Calculated properties

At the HSE level, manganese(II) telluride in Fm3̄m ((111) biaxial strain, ε = +0.5%) (remark: not the ground state; doubtful: the k-mesh, or the interpolation on it, may be too coarse) shows a net spin moment of 2.5 μ_B/atom.

According to r²SCAN, Ga1 In1 Se3 in C2/m (using the InGaS₃ cell parameters) has a mean NN distance of 2.485 Å and a mean first-shell distance at the Se site of 2.519 Å.

According to GGA-PBEsol, CuAl in Pm-3m (on the lattice of NiAl) (remark: without LO-TO splitting) has a maximum zone-center phonon frequency (no LO-TO splitting) of 308 cm⁻¹.

According to MACE-MPA-0 (machine-learned potential), Cd1 Cu1 Ga4 O8 in F4̄3m (remark: without LO-TO splitting) has a maximum zone-center phonon frequency (no LO-TO splitting) of 688 cm⁻¹.

According to MACE-MPA-0 (machine-learned potential), Li8HfO6 in R-3 (+0.8% biaxial strain in the (0001) plane) has an E_strain of 0.749 meV atom⁻¹ and a mean in-plane stress (negative in compression) of 1.629 GPa.

At the LDA (VWN) level, Al1 Au1 Se1 Te1 in P4/nmm ((001) biaxial strain, ε = -1.5%) shows an electronic density of states near the Fermi level (within about 0.2 eV) of 0.233 states/eV per atom.

At the PW91+SOC level, a sheet of GeS shows an ionization energy of 5.2 eV.

At the GFN1-xTB (tight binding) level, B4 N3 P1 in P6̄m2 (remark: doubtful: it relaxed to a cell whose proportions differ from the given one's by over 8%) shows a bulk modulus B_0 of 117 GPa.

According to PET-OMat-S (machine-learned potential), Ni3Sn3Sb in Cm (+1.5% biaxial strain in the (100) plane) has an E_strain of 4.028 meV atom⁻¹ and a mean in-plane stress (negative in compression) of 2.245 GPa.

At the r2SCAN+rVV10 level, Ta2O5 in Pbam shows a calculated E_g^dir of 3.431 eV. Measurements on Ta2O5 (Amm2) find a band gap of 4.0 eV (powder, diffuse reflectance).

According to GGA-PBEsol, Au1 Fe2 Ga1 in P4/mmm (using the Re₂AuGa cell parameters) has a calculated energy gap of 0.0 eV.

According to PBE+D3(BJ), ordered Hf₀.₅Zr₀.₅TaTe₄ in P2/m has a lattice parameter along the a axis of 6.498 Å, a length of lattice vector b of 3.743 Å, a unit-cell parameter c of 13.18 Å, a D_calc of 8.559 g/cm³, a mean NN distance of 2.829 Å and a lattice parameter β (conventional cell) of 90.14 degrees.

At the GGA-PBEsol level, BaPd2As2 in P4/mmm shows a lattice parameter along the a axis of 4.331 Å, a unit-cell parameter c of 5.601 Å, a D_calc of 7.902 g/cm³ and a mean NN distance of 2.721 Å. When it is measured, a = 4.344, c = 5.754 Å (CeMg2Si2-type, primitive tetragonal, powder XRD).

At the LAK level, Ba1 O6 Pb1 Ti2 in P4/mmm ((001) biaxial strain, ε = -1.5%) (remark: doubtful: it includes the strain energy of another functional's geometry) shows an E_strain of 22.15 meV atom⁻¹.

According to PBE+U, Nd3Fe5GeO14 in P3 has a formation energy per atom of -2.5 eV/atom.

At the PW91 level, a 2D sheet of Bi1 Sb1 Sn1 Te4 (under an in-plane biaxial strain of -1.5%) shows a CBM effective mass of 0.11 mₑ.

According to PET-OMAD-S (machine-learned potential), Ge2SiN4 in Pm (+2% uniaxial strain along [010]) has a volume of 12 Å³ per atom.

According to GGA-PBEsol, a 2D sheet of Cd1 O4 Sn3 (using the MgSn₃O₄ cell parameters) (remark: doubtful) has a CBM effective mass of 2.65 mₑ.

According to MACE-MPA-0 (machine-learned potential), Al4 Co1 Ni1 in P4/nmm has a modulus of rigidity (Hill average) of 47.05 GPa, a Young's modulus E in the Hill approximation of 123.2 GPa, a C11 of 171.7 GPa, a C12 of 72.73 GPa, a C13 of 78.25 GPa and a C33 of 169.6 GPa.

According to LDA, Ge1 Mn1 Pt1 in P6₃/mmc has an electronic density of states near the Fermi level (within about 0.2 eV) of 0.703 states/eV per atom, a spin polarisation in the vicinity of the Fermi level of -23.19 % and a maximum atom-resolved spin moment of 3.380 μB.

According to MACE-MPA-0 (machine-learned potential), Zr2TiSnTe8 in P2/m has a formation energy per atom of -0.6 eV/atom.

At the r²SCAN level, Cu4 Pt1 in R3̄m shows a volume of 13 Å³ per atom.

At the GGA-PBEsol level, Ag3 Sn2 Zn3 in Pm shows an electronic density of states near the Fermi level (within about 0.2 eV) of 0.292 states/eV per atom.

At the SevenNet-0 (machine-learned potential) level, V2 Zr1 in Fd3̄m (using the ZrFe₂ cell parameters) shows a modulus of rigidity (Hill average) of 18.26 GPa, a Young's modulus E in the Hill approximation of 53.31 GPa, a C11 of 247.4 GPa, a C12 of 210.8 GPa, a C44 of 18.23 GPa and a ν_VRH of 0.460.

According to GFN1-xTB (tight binding), ordered WS₁.₅Se₀.₅ in P3m1 has a volume of 17 Å³ per atom.

According to GGA-PBEsol, Si4 Ta1 Ti1 in C2/m ((001) biaxial strain, ε = +1%) has a maximum distance from Ti to its first-shell neighbors of 2.866 Å and a strain perpendicular to the (001) plane of -0.756 %.

According to GGA-PBEsol, Mg1 O4 Sc2 in R3m (at 10 gigapascals) has a static relative permittivity of 17.

At the r²SCAN level, ordered Sc₀.₅Ga₀.₅N in P4/mmm shows a lattice parameter along the a axis of 3.102 Å, a unit-cell parameter c of 4.406 Å, a D_calc of 5.590 g/cm³, a mean NN distance of 2.193 Å, a shortest Ga nearest-neighbour distance of 2.193 Å and a maximum distance from Ga to its first-shell neighbors of 2.203 Å.

According to GGA-PBEsol, Ti2WNiSi4 in Pm (-3% biaxial strain in the (100) plane) has a volume of 13 Å³ per atom.

At the PET-OMat-S (machine-learned potential) level, Au5 Sr1 in P6/mmm (uniaxial strain ε = +1.5% along [0001]) shows a lowest optical phonon frequency at Γ (imaginary shown as negative) of 39.19 cm⁻¹.

According to GGA-PBEsol, a sheet of NiCl2 (+2.4% biaxial strain in its plane) has a lowest optical phonon frequency at Γ (imaginary shown as negative) of 169.9 cm⁻¹.

According to GGA-PBEsol, Nb1 Se5 Ta1 in Cm (remark: doubtful: it includes the strain energy of another functional's geometry) has a formation energy per atom of -0.4 eV/atom.